tetragonal rutile VO<sub>2</sub>, (001) facet, 7.0 Å film by PET-OMat-S (machine-learned potential) => surface energy per unit area 1.52 J m⁻²
β-V<sub>2</sub>O<sub>5</sub>, freestanding sheet, 2 layers by HSEsol => calculated bandgap energy 2.89 eV [experimental value: bulk V2O5 (orthorhombic Pmmn): optical gap = 2.11 eV (powder, 300 K, UV-vis diffuse reflectance)]
MgZnGa4O8 (F-43m) by PBE => incompressibility 165 GPa
orthorhombic Sr<sub>3</sub>As<sub>4</sub> (No. 43), (010) facet, 4.4 Å film by HSE06@PBE => calculated bandgap energy 1.67 eV
Ag, (0001)-oriented film, about 10 Å thick, with In for the outermost Ag by r²SCAN (remark: doubtful) => work function φ 3.85 eV
trigonal SnPtSe<sub>4</sub> (No. 164), substitutional Cr on the Pt site, 1 in 4 by MACE-MPA-0 (machine-learned potential) (remark: doubtful: it includes the strain energy of another functional's geometry) => substitution energy E<sub>sub</sub> 0.11 eV
cubic ZnCdIn<sub>4</sub>O<sub>8</sub> (No. 216) by PBE => alloy formation enthalpy from the Fd-3m parent compounds CdIn<sub>2</sub>O<sub>4</sub> and ZnIn<sub>2</sub>O<sub>4</sub> 9.164 meV atom⁻¹
rhombohedral HfTiH<sub>4</sub> (No. 166) by PET-MAD-S 1.6 (machine-learned potential) => VRH shear modulus G 27.23 GPa, isotropic Young's modulus in the Voigt–Reuss–Hill (VRH) scheme 76.25 GPa, second-order elastic constant C<sub>11</sub> 180.0 GPa, second-order elastic constant C<sub>12</sub> 110.6 GPa, second-order elastic constant C<sub>13</sub> 93.28 GPa, second-order elastic constant C<sub>33</sub> 192.7 GPa
Mo3TlTe3 (P63/m), neutral Te-on-Mo antisite, 28-atom cell by PBEsol => calculated maximum bandgap in the neighbourhood of the Fermi energy 0.218 eV, calculated ε(lowest unoccupied) − ε(highest occupied) 0.130 eV
MnFeNi2 (Pmmm), (110) surface, 8.0 Å film by PBEsol (remark: not the ground state) => mean nearest-neighbour (NN) spacing 2.414 Å, film thickness (nucleus to nucleus) 6.561 Å, minimum atomic pair distance r<sub>min</sub> 2.389 Å
rhombohedral Sb<sub>2</sub>SeTe<sub>2</sub> (No. 160) by HSEsol => calculated direct band gap 0.289 eV [experimental value: Sb2SeTe2 (alloy, R-3m): band gap = 0.42 eV (98 K, FTIR)]
rhombohedral CsGeCl<sub>3</sub> (No. 160) by PBE => calculated bandgap energy 2.09 eV